With DFT (r2SCAN), we obtain for rock-salt barium oxide a mean atomic volume of 22 Å3/atom.
Calculations on MgSnO2 in P42mc with r2SCAN+D3(BJ)-ATM yield a mean atomic volume of 17 Å3/atom.
With rev-vdW-DF2, we obtain for Ge8SSe7 in Pm a mean atomic volume of 23 Å3/atom.
Calculations on YTaAg2Cu8 in R3m (-1% biaxial strain in the (0001) plane) with DFT (r2SCAN) yield a mean atomic volume of 14 Å3/atom.
Calculations on Si2C3 in I-4m2, tetragonal with DFT (r2SCAN) yield a mean atomic volume of 9 Å3/atom.
With DFT (PBE), we obtain for CsCl-type TiRh a mean atomic volume of 15 Å3/atom. When TiRh (P4/mmm) is measured, the volume is 14.95 Å³/atom (diffraction).
With PET-MAD-S 1.6 (machine-learned potential), we obtain for cobalt aluminide in P213, cubic a mean atomic volume of 12 Å3/atom.
Calculations on Ge2Si in I-4m2 (+1% biaxial strain in the (110) plane) with GFN1-xTB (tight binding) yield a mean atomic volume of 24 Å3/atom.
Calculations on lutetium fluoride in P-3m1, trigonal (at 8 GPa) with PET-OMat-S+D3(BJ) (machine-learned potential) yield a mean atomic volume of 13 Å3/atom.
With MACE-MPA-0 (machine-learned potential), we obtain for B2 MnZn in Pm-3m a mean atomic volume of 14 Å3/atom. In experiments on it, the volume is 14.47 Å³/atom (diffraction).
Calculations on Ga4Al3N4Sb3 in Cm, monoclinic with PBE+D4 yield a mean atomic volume of 17 Å3/atom.
Calculations on BaCaTi2O6 in Fm-3m, cubic with DFT (PBEsol) yield a mean atomic volume of 12 Å3/atom.